First-principles data

compound	space group	system	functional	remark	result	measured
GaAlP2	Cm	-1.5% uniaxial strain along [010]	DFT (PBE)	-	lattice constant a 25.60 Å; lattice constant b 3.838 Å; lattice constant c 6.769 Å; density 3.183 g/cm³; mean distance to the nearest neighbour 2.373 Å; shortest distance from Al to its first shell of neighbours 2.369 Å	-
Cd4S2TeSe	P4mm	-	DFT (PBE)	doubtful: it includes the strain energy of another functional's geometry	formation energy -0.41 eV/atom	-
Ge2SbAlS5	P3m1	at 1 GPa	rev-vdW-DF2	-	lattice constant a 3.720 Å; lattice constant c 15.09 Å; density 4.172 g/cm³; mean distance to the nearest neighbour 2.575 Å; mean distance from the S site to its first shell of neighbours 2.656 Å	-
CdZnSSe	#156	-	AM05	doubtful: it includes the strain energy of another functional's geometry	formation energy -0.62 eV/atom	-
Fe7Pt	#65	-	PET-OMat-S (machine-learned potential)	-	formation energy 0.02 eV/atom	-
B6Sb	#166	-	r2SCAN meta-GGA	-	formation energy 0.01 eV/atom	-
TaVO5	P21/m	-0.5% uniaxial strain along [100]	DFT (PBEsol)	-	lattice constant a 3.878 Å; lattice constant b 3.720 Å; lattice constant c 12.41 Å; density 5.787 g/cm³; mean distance to the nearest neighbour 1.812 Å; shortest distance from Ta to its first shell of neighbours 1.902 Å	-
delafossite CuAlO2	#166	-	DFT (PBEsol)	-	density 5.124 g/cm³; mean distance to the nearest neighbour 1.869 Å; lattice constant a 2.851 Å; lattice constant c 16.93 Å; mean distance from the Al site to its 6 nearest neighbours 1.908 Å	density = 5.104 g/cm³ (rhombohedral, X-ray), a = 2.863, c = 16.979 Å (diffraction)
δ′-LiAl3	#221	under +6.75% shear between [001] and [110]	DFT (PBE)	-	density of states within about 0.2 eV of the Fermi level 0.326 states/eV per atom; energy relative to the unstrained cell 9.691 meV/atom; shear stress 2.863 GPa	-
W3MoO12	#75	-	DFT-LDA	-	computed band gap 0.66 eV	-
NaAuSe	#67	-	DFT (PBE)	-	formation energy -0.53 eV/atom	-
Al3PAs2	#44	-	DFT-LDA	doubtful	mean electron effective mass 0.34 m_e	-